Computed values

- B8O11Cl2 [Cmc21, No. 36]: r²SCAN+rVV10 average volume per atom 8.8 A^3/atom
- Lu12Ni2Tl3 [I4/mmm, No. 139]: r2SCAN average volume per atom 25.4 A^3/atom
- LiBOF2 [Cc, No. 9]: PBE average volume per atom 11.2 A^3/atom
- RbIn(SeO4)2 [R-3, No. 148]: HSE06 average volume per atom 16.9 A^3/atom
- Y2Pt2HgPb2 [P-4m2, No. 115]: r2SCAN average volume per atom 23.5 A^3/atom
- CeGdAl2O6 [Pmc21]: PBE average volume per atom 10.8 A^3/atom
- TlTmTe2 [R-3m, No. 166]: r²SCAN+rVV10 average volume per atom 33.2 A^3/atom
- LuSBr [Pmmn]: r2SCAN average volume per atom 29.4 A^3/atom
- ThTe2 [P-3m1, No. 164], nonmagnetic calculation: r²SCAN+rVV10 average volume per atom 40.0 A^3/atom
- Sr2BN2H [Cmcm, No. 63]: r²SCANh average volume per atom 16.0 A^3/atom
- PaNiGe [Pnma, No. 62]: r2SCAN average volume per atom 17.8 A^3/atom
- ZrTiSn [P63/mmc]: r2SCAN average volume per atom 20.0 A^3/atom
- MnCoIrSi [P42/mmc, No. 131]: r2SCAN average volume per atom 12.4 A^3/atom
- MgNbCo2 [Fm-3m, No. 225]: r2SCAN average volume per atom 13.9 A^3/atom
- Rb3Cr2H9 [R3m, No. 160]: r²SCAN+rVV10 average volume per atom 15.5 A^3/atom
- Tl2RhF6 [I4/mmm]: r2SCAN average volume per atom 17.2 A^3/atom
- CuNi2Cl7 [P2/c, No. 13]: r2SCAN average volume per atom 25.1 A^3/atom
- Li2MgZnP2 [R3m, No. 160]: HSE06 average volume per atom 16.8 A^3/atom
- Mn4FeGe [C2/m]: r2SCAN average volume per atom 13.4 A^3/atom
- pyrite-type SiN2: r2SCAN average volume per atom 7.3 A^3/atom
- Ruddlesden-Popper Sr2FeO4: r²SCAN+U+rVV10 average volume per atom 13.1 A^3/atom
- BaCu2O4 [I41/a, No. 88]: PBE average volume per atom 13.7 A^3/atom
- Y2Be2S [R-3m, No. 166]: r2SCAN average volume per atom 18.7 A^3/atom
- CdFe2Se4 [I-4, No. 82]: r²SCAN+rVV10 average volume per atom 24.9 A^3/atom
- LiTbAs [P4/nmm, No. 129]: PBE average volume per atom 19.9 A^3/atom
- VOF [Pmn21]: r²SCAN+rVV10 average volume per atom 10.8 A^3/atom
- RbFe2P4 [I4/mmm, No. 139]: r2SCAN average volume per atom 17.9 A^3/atom
- LaMnO3 [R-3c, No. 167]: PBE average volume per atom 12.2 A^3/atom; vs observed: volume = 11.80 Å³/atom (diffraction)
- CrFeB8 [P21/c, No. 14]: PBE average volume per atom 7.3 A^3/atom
- KC2N3 [P-62m], no spin: r2SCAN average volume per atom 13.4 A^3/atom; vs observed: KC2N3 (P21/c): volume = 17.37 Å³/atom (diffraction)
- Cs2Zn3S4 [P42/mcm, No. 132]: HSE06 average volume per atom 26.0 A^3/atom
- Y2V2Co15 [R-3m, No. 166]: r2SCAN average volume per atom 12.8 A^3/atom